Compound & Symmetry & Case & Functional & Result & experimental value \\
\hline
orthorhombic Tl$_2$Hg$_2$ZnS$_4$ & Pbcn & - & r²SCAN+rVV10 & volume 25.0 Å³/atom & - \\
Be9Sb2SiTe8 & P-4m2 & - & r²SCAN+rVV10 & formation energy -0.35 eV/atom & - \\
orthorhombic NF$_3$ (nitrogen trifluoride) & Pnma & - & HSE06+D3 & theoretical band gap 9.40 eV & - \\
monoclinic Ba$_3$Sr$_2$Ge$_2$N$_6$ (100) & C2/c & - & r2SCAN & surface energy 0.68 J/m2 & - \\
monoclinic La$_2$W$_3$O$_{12}$ (lanthanum(III) tungstate) & C2/c & - & HSE06 & volume 15.3 Å³/atom & - \\
rhombohedral B$_9$C$_2$N$_9$ & R3m & - & HSE06 & theoretical least direct gap 7.05 eV & - \\
orthorhombic Rb$_3$Cu$_5$Se$_5$ & C222$_1$ & wavelength: 2480, thickness: 10 & PBEsol & contrast of the reflectance between polarisations at 2480 nm 66 points & - \\
trigonal Ge(SeO$_3$)$_2$ & P$\bar{3}$ & - & DD-RSH-CAM with spin-orbit coupling & theoretical band gap 5.94 eV & Ge(SeO3)2 (P21/c): band gap = 5.27 eV (powder, optical diffuse reflectance) \\